With r²SCAN+rVV10, we obtain for Cd3BeS3Te in No. 160 an electron effective mass m* of 0.19 mₑ.

Calculations on α-PbO2-type SnO2 in Pbcn (+1.6% biaxial strain in the (001) plane) with r2SCAN (remark: without LO-TO splitting) yield a highest Γ-point phonon frequency of 720 cm⁻¹. Measurements on unstrained SnO2 (rutile, P42/mnm) find a highest zone-centre phonon of 779.2 cm⁻¹ (powder, Raman).

Calculations on ZrPtPdMg in No. 216 with r2SCAN yield a volume of 17.2 A^3/atom.

With PBEsol, we obtain for Nb3VAu4 in No. 139 an excess enthalpy over a mechanical mixture of P4/mmm NbAu and P4/mmm VAu of 14.45 meV/atom, a Poisson's ratio (Voigt–Reuss–Hill average) of 0.345, a longitudinal wave velocity of the polycrystalline aggregate of 4.466 km s⁻¹, a shear sound speed (polycrystalline) of 2.171 km s⁻¹ and a Debye temperature from elastic constants of 285.4 K.

Calculations on LiO in C2/m (-3.6% uniaxial strain along [010]) with HSE06+BSE yield a ground-state direct-exciton binding energy of 2.741 eV and a photon energy of the first optically allowed exciton resonance of 4.181 eV.

Calculations on ZrRhAuZn in I-4m2 with PBEsol yield a bulk elastic modulus of 175 GPa.

With r2SCAN, we obtain for K2Na2SiCN4 in No. 8 (remark: doubtful) a reciprocal of the direction-averaged inverse hole effective mass of 3.960 mₑ.

With LDA, we obtain for GeIBr in No. 12 a calculated electronic band gap of 1.77 eV.

Calculations on AlMoSiN in P63mc with PBEsol yield an electrical resistivity at 300 K of 33.0 μΩ·cm.

With PBEsol+D3(BJ), we obtain for AuPS2 in No. 8 (+0.8% uniaxial strain along [001]) (remark: doubtful: the k-points may have missed a band edge, or a crossing of bands) a calculated minimum vertical band gap of 0.526 eV.

Calculations on TmLa2O4I in P4/mmm with r2SCAN yield a maximum spin magnetic moment on a single atom of 1.922 μB.

With MACE-MPA-0 (machine-learned potential), we obtain for LiBaScSb2 in I-4m2 a C44 of 11.54 GPa, a Poisson's ratio (Voigt–Reuss–Hill average) of 0.287, a longitudinal wave velocity of the polycrystalline aggregate of 3.105 km s⁻¹, a shear sound speed (polycrystalline) of 1.698 km s⁻¹ and a Debye temperature from elastic constants of 180.7 K.

With r²SCAN+D3(BJ), we obtain for ZnAl2SnN4 in No. 82 a calculated minimum vertical band gap of 2.223 eV.

With r2SCAN, we obtain for SnZn4Se2Te3 in No. 160 (remark: doubtful: it relaxed to a cell whose proportions differ from the given one's by over 8%) a calculated electronic band gap of 0.00 eV.

With MACE-MPA-0 (machine-learned potential), we obtain for Sc6O in No. 162 a volume of 20.7 A^3/atom.

With PET-OMat-S+D3(BJ) (machine-learned potential), we obtain for α-Bi2Te3 (-3.6% uniaxial strain along [1-100]) (remark: without LO-TO splitting) a highest Γ-point phonon frequency of 146 cm⁻¹. Experiment gives unstrained Bi2Te3 (R-3m) a highest zone-centre phonon of 137.6 cm⁻¹ (4 K, Raman scattering).

With SCAN, we obtain for MgTl2SiSe4 in No. 121 (-1% biaxial strain in the (001) plane) a volume of 26.3 A^3/atom.

Calculations on ZrNiCuAl in No. 216 with r2SCAN yield a ρ of 6.904 g/cm3, an average nearest-neighbor distance of 2.658 Å, a unit-cell edge length a of 6.139 Å and a mean Zr-site bond distance (CN = 8) of 2.658 Å.

With PET-MAD-S 1.6 (machine-learned potential), we obtain for Cd3Hg3Se2Te4 in Cm a G_VRH of 12.79 GPa, a polycrystalline Young's modulus (Hill) of 34.73 GPa, a Poisson's ratio (Voigt–Reuss–Hill average) of 0.357, a longitudinal wave velocity of the polycrystalline aggregate of 2.935 km s⁻¹, a shear sound speed (polycrystalline) of 1.383 km s⁻¹ and a Debye temperature from elastic constants of 144.1 K.

Calculations on P4SeTe5 in No. 12 with HISS yield a calculated electronic band gap of 0.00 eV.

Calculations on MoAlO4 in No. 65 (on the lattice of MoInO4) with PBEsol+SOC yield a maximum spin magnetic moment on a single atom of 0.935 μB and a maximum absolute local orbital moment of 0.066 μB.

Calculations on Cu2CrS4 in No. 111 (+2% biaxial strain in the (001) plane) with rVV10 yield a volume of 21.1 A^3/atom.

Calculations on PbHfO3 in No. 160 (-2.25% biaxial strain in the (0001) plane) with HSE06+BSE yield a real part of the complex refractive index at 589 nm with excitonic effects of 2.577.

With RS-DDH, we obtain for Sr6Te2S3Se in No. 5 a calculated electronic band gap of 3.20 eV.

With r2SCAN, we obtain for Ca6Si2O in Fm-3m a ΔHf of -1.00 eV atom⁻¹.

Calculations on NaCaCdBi in No. 216 with r2SCAN yield a calculated electronic band gap of 0.22 eV.

With HSE06, we obtain for Y2AgAu3In2 in P-4m2 a ΔHf of -0.69 eV atom⁻¹.

With PET-OMat-S (machine-learned potential), we obtain for PbGe3Si2N8 in No. 166 a bulk elastic modulus of 205 GPa.

Calculations on AgCu2AsS4 in No. 121 with PET-OMAD-S (machine-learned potential) yield a volume of 19.0 A^3/atom.

With r²SCAN+rVV10, we obtain for Mo3S2Se4 in No. 164 a wavenumber of the lowest-lying optical phonon at the Brillouin zone centre (negative if imaginary) of 18.64 cm⁻¹.

With PBEsol, we obtain for VZn3 in No. 221 a unit-cell edge length a of 3.766 Å, a ρ of 7.684 g/cm3 and an average nearest-neighbor distance of 2.663 Å. In experiments on it, a = 3.848 Å (diffraction).

With PBEsol, we obtain for NbPd6Ga in No. 123 a bulk elastic modulus of 205 GPa.